Calculated properties

rev-vdW-DF2 predicts that MoAsBr in P-6m2 has a ΔEf of -0.07 eV/atom.

Experiment gives Cu2MgSnS4 (I-42m) at ambient pressure a band gap of 1.6 eV. DFT (PBE) predicts that copper magnesium tin sulfide (Cu2MgSnS4) in P-3m1 (under 4 GPa) has a theoretical VBM–CBM gap of 0.00 eV.

PET-MAD-S 1.6 (machine-learned potential) predicts that K4Cl3Br in R-3m has a bulk modulus K of 18 GPa.

Measurements on KLuS2 (R-3m) find a highest zone-centre phonon of 287 cm⁻¹ (single crystal, 300 K, Raman). DFT (PBE) predicts that potassium lutetium sulfide (KLuS2) in R-3m (remark: without LO-TO splitting) has a top zone-centre optical mode of 274 cm⁻¹.

LDA (VWN) predicts that Zn2N in R-3m has a DOS within ~0.2 eV of EF of 0.279 states/eV per atom and a mean carrier speed at the Fermi energy of 6.854 10⁵ m/s.

When GaSe (P63/mmc) is measured, the volume is 24.13 Å³/atom (diffraction). PBE+D3(BJ) predicts that 2H beta-gallium selenide has a volume per atom of 24.6 Å^3/atom.

Measurements on SnSe (Pnma) find a smallest direct gap of 1.3 eV. DFT-LDA gives orthorhombic tin monoselenide in Pnma a theoretical direct band gap of 0.599 eV.

DFT (PBE) gives AgZnN in P63/mmc a volume per atom of 14.0 Å^3/atom.

Experiment gives RbBr (Fm-3m) a volume of 40.65 Å³/atom (diffraction). DFT (PBEsol) predicts that rock-salt rubidium bromide has a volume per atom of 40.1 Å^3/atom.

PET-OMAD-S (machine-learned potential) gives TiVRe in Imma a wavenumber of the lowest-lying optical phonon at the Brillouin zone centre (negative if imaginary) of 135.2 cm⁻¹.

rev-vdW-DF2 gives Ge2V2Te5 in P-3m1 a unit-cell parameter a of 4.036 Å, a lattice parameter c of 16.44 Å, a ρ of 6.338 g/cc and an average nearest-neighbor distance ⟨dNN⟩ of 2.822 Å.

In the lab, unstrained AlSb (F-43m) shows a volume of 28.86 Å³/atom (diffraction). DFT (PBE) predicts that aluminum antimonide (AlSb) in Cmcm (uniaxial strain ∥ [010]: +3%) has a volume per atom of 25.2 Å^3/atom.

BLYP predicts that A15 V3Sn in Pm-3n (+1.5% biaxial strain in the (001) plane, other dimensions held) has a DOS within ~0.2 eV of EF of 1.514 states/eV per atom.

DFT (PBEsol) gives Co2Cu2Al in Imm2 a total magnetic moment per atom of 0.54 μB per atom.

As measured, LiBiO3 (Pccn) has an optical gap of 1.8 eV (diffuse reflectance). PBE0@PBE gives lithium bismuthate (LiBiO3) in R-3c a theoretical direct band gap of 2.419 eV.

Experiment gives Ba2ScTaO6 (Fm-3m) a band gap of 4.66 eV (powder, diffuse reflectance). HSE06 hybrid DFT predicts that Ba2ScTaO6 in P4/mmm has a theoretical direct band gap of 2.568 eV.

HSEsol gives a sheet of GeS (-1.2% uniaxial strain in its plane, at right angles to a shortest lattice vector) an electron affinity χ of 3.03 eV.

PBE+D3(BJ) predicts that bismuth disulfide (BiS2) in P-3m1 (remark: doubtful: it relaxed to a cell whose proportions differ from the given one's by over 8%) has a volume per atom of 22.8 Å^3/atom.

DFT (PBE) gives ordered Mg0.2Zn0.8S in R3m a unit-cell parameter a of 3.881 Å, a lattice parameter c of 47.70 Å, a ρ of 3.571 g/cc, an average nearest-neighbor distance ⟨dNN⟩ of 2.366 Å, a shortest Mg nearest-neighbour distance of 2.411 Å and a longest Mg bond length in the first coordination shell of 2.468 Å.

EAM (force field) predicts that W3Mo4 in Fmmm (+0.8% biaxial strain in the (001) plane) has a volume per atom of 15.9 Å^3/atom.

DFT (PBE) predicts that MgZn2O3 in Cm (Cm ordering, 44% unlike pairs) has a ΔE relative to the Cm ordered structure (39% unlike pairs) of -1.348 meV/atom.

DFT (PBEsol) gives a 2D sheet of WSSe (biaxial in-plane strain ε = -1%) a theoretical direct band gap of 1.981 eV.

DFT (PBE) predicts that BiSmCuO4 in I4mm (uniaxial strain ∥ [100]: +1.6%) has a DOS within ~0.2 eV of EF of 0.733 states/eV per atom, a spin polarisation near the Fermi level of 86.53 %, a maximum atom-resolved spin moment of 4.947 Bohr magnetons, a strain energy per atom of 1.412 meV/atom and a uniaxial stress (tension positive) of 2.052 GPa.

r2SCAN meta-GGA gives CoNi4Al5 in P4/mmm (uniaxial strain ∥ [100]: -0.5%) a theoretical VBM–CBM gap of 0.00 eV.

DFT (PBE) predicts that a sheet of CuZn2I6 (remark: doubtful) has a total magnetic moment per atom of 0.05 μB per atom.

PBEsol+D3 predicts that K4HgP2 in R-3m (remark: doubtful: it includes the strain energy of another functional's geometry) has a ΔEf of -0.37 eV/atom.

r2SCAN meta-GGA gives Ta2Nb4C3 in Cm (remark: doubtful: it includes the strain energy of another functional's geometry) a ΔEf of -0.64 eV/atom.

DFT (PBE) gives CdHgSSe in Pmm2 a ΔEf of -0.39 eV/atom.

DFT (PBE) predicts that In2GaAlS6 in P-6m2 has a G_VRH of 29.09 GPa, a VRH-averaged elastic modulus E of 77.18 GPa, a stiffness matrix element C11 of 107.9 GPa, a stiffness matrix element C12 of 72.81 GPa and a stiffness matrix element C13 of 42.47 GPa.

DFT (PBE) predicts that CsRbSc2Se4 in C2/m has a mh* (harmonic average over directions) of 0.398 m_e.

PET-OMAD-S (machine-learned potential) predicts that Te4Se5 in P1 (P1 order with 67% unlike pairs) has a ΔE relative to the P1 ordered structure (89% unlike pairs) of 12.22 meV/atom.

DFT-LDA predicts that rhombohedral potassium niobate in R3m ((0001) biaxial strain, ε = -0.8%) has a theoretical direct band gap of 2.409 eV.